DFT (r2SCAN) predicts that MgCdSSe (space group R3m, rhombohedral) has a unit-cell edge length a of 4.175 angstrom, a cell length c of 40.89 angstrom, a ρ_calc of 3.998 g/cm3, an average nearest-neighbour interatomic distance of 2.517 angstrom, a d_min(Cd–first shell) of 2.554 angstrom and a maximum first-shell bond length around cadmium of 2.648 angstrom.
DFT (PBEsol) predicts that Mn2Ge3S2Se3 (space group R3m, rhombohedral) (at 0.5 gigapascals) has a unit-cell edge length a of 3.783 angstrom, a cell length c of 46.66 angstrom, a ρ_calc of 5.417 g/cm3, an average nearest-neighbour interatomic distance of 2.647 angstrom and a Mn-site bond length averaged over the 6 nearest neighbours of 2.635 angstrom.
DFT (r2SCAN) predicts that LaScTa2O8 (space group C2) (-1% biaxial strain in the (100) plane) has a unit-cell edge length a of 6.969 angstrom, a lattice parameter b of 10.90 angstrom, a cell length c of 4.985 angstrom, a ρ_calc of 7.596 g/cm3, an average nearest-neighbour interatomic distance of 1.966 angstrom and a d_min(Sc–first shell) of 2.161 angstrom.
DFT (r2SCAN) gives In3PtLa (space group I4mm, tetragonal) (ε_biax = +2% in the (001) plane) a unit-cell edge length a of 4.616 angstrom, a cell length c of 11.71 angstrom, a ρ_calc of 9.029 g/cm3, an average nearest-neighbour interatomic distance of 2.804 angstrom, a d_min(In–first shell) of 2.594 angstrom and a maximum first-shell bond length around indium of 3.264 angstrom.
DFT (r2SCAN) predicts that Al2InNAs2 (space group P3m1, trigonal) has a unit-cell edge length a of 3.859 angstrom, a cell length c of 9.369 angstrom, a ρ_calc of 4.572 g/cm3, an average nearest-neighbour interatomic distance of 2.210 angstrom, a d_min(As–first shell) of 2.399 angstrom and a maximum first-shell bond length around arsenic of 2.623 angstrom.
DFT (r2SCAN) predicts that ZnCdMg2O4 (space group P-4m2, tetragonal) (ε_[001] = +0.5%, uniaxial) has a unit-cell edge length a of 3.300 angstrom, a cell length c of 9.419 angstrom, a ρ_calc of 4.702 g/cm3, an average nearest-neighbour interatomic distance of 2.002 angstrom, a d_min(O–first shell) of 1.974 angstrom and a maximum first-shell bond length around oxygen of 2.188 angstrom.
DFT (PBEsol) gives Ni3VSe4 (space group P-43m, cubic) a unit-cell edge length a of 5.328 angstrom, a ρ_calc of 5.960 g/cm3 and an average nearest-neighbour interatomic distance of 2.323 angstrom.
DFT (r2SCAN) gives MgSrSF2 (space group P4mm, tetragonal) a unit-cell edge length a of 3.945 angstrom, a cell length c of 5.586 angstrom, a ρ_calc of 3.476 g/cm3 and an average nearest-neighbour interatomic distance of 2.227 angstrom.
hybrid DFT (HSE06) predicts that Cs5F4Cl (space group C2/m, monoclinic) has a unit-cell edge length a of 14.60 angstrom, a lattice parameter b of 4.390 angstrom, a cell length c of 11.05 angstrom, a ρ_calc of 4.158 g/cm3, an average nearest-neighbour interatomic distance of 3.027 angstrom and a lattice angle β of the conventional cell of 118.9 °.
hybrid DFT (HSE06) predicts that Ga4PAs2Sb (space group I-4, tetragonal) (ε_[110] = -3%, uniaxial) has a unit-cell edge length a of 5.659 angstrom, a cell length c of 11.61 angstrom, a ρ_calc of 5.194 g/cm3, an average nearest-neighbour interatomic distance of 2.426 angstrom, a d_min(As–first shell) of 2.435 angstrom and a maximum first-shell bond length around arsenic of 2.488 angstrom.
DFT (PBEsol) gives Al2In3AsSb4 (space group R3m, rhombohedral) (ε_biax = +1% in the (10-10) plane) a unit-cell edge length a of 4.433 angstrom, a cell length c of 54.92 angstrom, a ρ_calc of 5.073 g/cm3, an average nearest-neighbour interatomic distance of 2.683 angstrom, a d_min(Al–first shell) of 2.470 angstrom and a maximum first-shell bond length around aluminum of 2.716 angstrom.
DFT (PBEsol) gives PbCdNa2 (space group F-43m, cubic) a unit-cell edge length a of 7.351 angstrom, a ρ_calc of 6.113 g/cm3 and an average nearest-neighbour interatomic distance of 3.183 angstrom. Experimentally, it has a = 7.39 Å (diffraction).